Mn$_3$PtS$_8$ (R$\bar{3}$m) / PBEsol0 / computed largest E$_g$ near the Fermi energy: 0.707 eV / computed electronic gap between occupied and empty levels: 0.707 eV / maximum local spin moment: 3.520 μB
Eu$_3$B$_2$O$_6$ (R$\bar{3}$c), neutral B monovacancy, 44 atoms/cell / PBE0 / computed largest E$_g$ near the Fermi energy: 1.866 eV / net magnetic moment of the simulation cell (spin only): 81 μB / maximum local spin moment: 6.798 μB
Sc$_3$InAl$_4$N$_8$ (Pm), O incorporated on the N sublattice (site 3 of 8), O doping level: 6.25% / BLYP (remark: doubtful: the moment doesn't fit the electron count, so bands are partly filled on this k-mesh) / computed largest E$_g$ near the Fermi energy: 1.825 eV / computed electronic gap between occupied and empty levels: 0.000 eV
Ba$_3$TiFe$_2$O$_9$ (P$\bar{3}$m1), Ga incorporated on the Fe sublattice (site 3 of 3), substitution level 1/4 / HSEsol (remark: doubtful) / computed largest E$_g$ near the Fermi energy: 1.360 eV
Sc$_2$GaAl$_2$N$_5$ (R$\bar{3}$m) / TASK / computed largest E$_g$ near the Fermi energy: 2.017 eV / computed electronic gap between occupied and empty levels: 2.017 eV
SnZnS$_2$, In incorporated on the Zn sublattice in a sheet, substitution level 1/8 / AM05 / computed largest E$_g$ near the Fermi energy: 0.830 eV / computed electronic gap between occupied and empty levels: 0.157 eV
Cs$_2$Hg$_3$Se$_4$ (C2/m), Au incorporated on the Hg sublattice (next to 4 Se), substitution level 1/12 / HSE06 / computed largest E$_g$ near the Fermi energy: 1.168 eV / computed electronic gap between occupied and empty levels: 0.753 eV / net magnetic moment of the simulation cell (spin only): 1 μB / maximum local spin moment: 0.226 μB [experimental value: undoped Cs2Hg3Se4 (Ibam): band gap 2.1 eV]
CaZnTeO5 (C2/c) / DD-RSH-CAM / computed largest E$_g$ near the Fermi energy: 5.628 eV / computed electronic gap between occupied and empty levels: 5.628 eV
wurtz-stannite CZSiS, O incorporated on the S sublattice (site 2 of 3), substitution level 1/16 / HISS / computed largest E$_g$ near the Fermi energy: 3.288 eV / computed electronic gap between occupied and empty levels: 3.288 eV [experimental value: undoped Cu2ZnSiS4 (wurtz-stannite, Pmn21): band gap 3.1 eV (indirect, E parallel to c, extrapolated to 0 K)]
InGa$_3$Sb$_4$ (R3m) / HSE06 / computed largest E$_g$ near the Fermi energy: 0.367 eV / computed electronic gap between occupied and empty levels: 0.367 eV [experimental value: Ga0.75In0.25Sb (alloy, F-43m): band gap 0.5 eV (polycrystal, 300 K, electrical and optical)]
WMoSe$_3$Te (Pmm2) / evGW0@r2SCAN / computed largest E$_g$ near the Fermi energy: 1.165 eV / computed electronic gap between occupied and empty levels: 1.165 eV
CsNaPtAs$_2$ (C2/c), neutral Cs monovacancy, 30 atoms/cell / SOGGA11 / computed largest E$_g$ near the Fermi energy: 1.070 eV / computed electronic gap between occupied and empty levels: 0.000 eV
CaMg$_2$MnSe$_4$ (Fmmm) / HSE06 / computed largest E$_g$ near the Fermi energy: 2.212 eV / computed electronic gap between occupied and empty levels: 2.212 eV / maximum local spin moment: 4.567 μB
BaPdAsO$_5$ (C2/c), C incorporated on the As sublattice, substitution level 1/4 / HSE06 (remark: doubtful) / computed largest E$_g$ near the Fermi energy: 1.441 eV / net magnetic moment of the simulation cell (spin only): 1 μB
BaUSi2O8 (Cmcm), In substituting for Si, 1 in 4 / PBEsol / computed largest E$_g$ near the Fermi energy: 1.960 eV / computed electronic gap between occupied and empty levels: 0.000 eV
Mn$_2$Ta$_2$O$_7$ (C2/m), Hf incorporated on the Ta sublattice, substitution level 1/6 / HSE06 (remark: not the ground state) / computed largest E$_g$ near the Fermi energy: 2.647 eV / computed electronic gap between occupied and empty levels: 0.428 eV / net magnetic moment of the simulation cell (spin only): 29 μB / maximum local spin moment: 4.397 μB
GaAl$_3$BAs$_5$ (R3m), Si incorporated on the Ga sublattice, substitution level 1/4 / HSE06 / computed largest E$_g$ near the Fermi energy: 1.022 eV / computed electronic gap between occupied and empty levels: 0.000 eV
wurtzite magnesium telluride (P6$_3$mc) / rev-vdW-DF2 / computed largest E$_g$ near the Fermi energy: 2.406 eV / computed electronic gap between occupied and empty levels: 2.406 eV [experimental value: band gap 3.49 eV (β, wurtzite, direct)]
gallium(III) arsenide / DSH / computed largest E$_g$ near the Fermi energy: 1.590 eV / computed electronic gap between occupied and empty levels: 1.590 eV [experimental value: band gap 1.35 eV (ZnS type, 298 K)]
CdHg$_2$Te$_3$ (Pmm2), Se incorporated on the Te sublattice (site 2 of 4), substitution level 1/12 / HSE06 / computed largest E$_g$ near the Fermi energy: 0.381 eV / computed electronic gap between occupied and empty levels: 0.381 eV
disodium hexatitanate (C2/m), neutral O monovacancy (site 2 of 7), 42 atoms/cell / DD-PBE0 / computed largest E$_g$ near the Fermi energy: 3.139 eV / net magnetic moment of the simulation cell (spin only): 2 μB / maximum local spin moment: 0.439 μB [experimental value: undoped Na2Ti6O13 (C2/m): band gap 3.5 eV (powder)]
stannite Cu$_2$CdSiTe$_4$, Rh incorporated on the Cu sublattice, substitution level 1/8 / DD-RSH-CAM (remark: doubtful: a hybrid seldom loses a moment, so this one has probably kept a false state from its start) / computed largest E$_g$ near the Fermi energy: 0.289 eV / computed electronic gap between occupied and empty levels: 0.000 eV / net magnetic moment of the simulation cell (spin only): 0.000 μB / maximum local spin moment: 0.001 μB
Ba2CdTeO6 (Fm-3m), neutral O vacancy, 30-atom cell / r2SCAN / computed largest E$_g$ near the Fermi energy: 0.235 eV / computed electronic gap between occupied and empty levels: 0.030 eV [experimental value: undoped Ba2CdTeO6 (I4/m): band gap 3.3 eV (powder, diffuse reflectance)]
Sc2PbHfO6 (R3), neutral O vacancy (site 2 of 2), 40-atom cell / HSE06 / computed largest E$_g$ near the Fermi energy: 2.018 eV / computed electronic gap between occupied and empty levels: 1.941 eV
MgGaAlO4 (Cm), Pb substituting for Al (6-fold site), 1 in 8 / WC / computed largest E$_g$ near the Fermi energy: 1.777 eV / computed electronic gap between occupied and empty levels: 0.000 eV
RbK2Bi (Fm-3m) / DD-r2SCANH / computed largest E$_g$ near the Fermi energy: 1.244 eV / computed electronic gap between occupied and empty levels: 1.244 eV
Pb$_4$S$_3$Se (P$\bar{1}$) / mBJ / computed largest E$_g$ near the Fermi energy: 1.109 eV / computed electronic gap between occupied and empty levels: 1.109 eV
Zn3S2Te (Imm2), neutral S-on-Te antisite, 30-atom cell / HSE06 / computed largest E$_g$ near the Fermi energy: 2.237 eV / computed electronic gap between occupied and empty levels: 2.237 eV
K$_2$HTiF$_7$ (P2$_1$/m), Cl incorporated on the F sublattice (site 2 of 5), substitution level 1/28 / GAM / computed largest E$_g$ near the Fermi energy: 3.544 eV / computed electronic gap between occupied and empty levels: 3.544 eV
Al$_4$Sb$_3$P (P$\bar{4}$3m), neutral Al interstitial, 32 atoms/cell / PBEsol (remark: doubtful: the moment doesn't fit the electron count, so bands are partly filled on this k-mesh) / computed largest E$_g$ near the Fermi energy: 0.570 eV / computed electronic gap between occupied and empty levels: 0.000 eV
InAl$_3$P$_3$As (C2) / DD-PBE0 / computed largest E$_g$ near the Fermi energy: 1.588 eV / computed electronic gap between occupied and empty levels: 1.588 eV
NaBaGaF$_6$ (P312), Ag incorporated on the Na sublattice, substitution level 1/6 / HSEsol / computed largest E$_g$ near the Fermi energy: 5.516 eV / computed electronic gap between occupied and empty levels: 5.516 eV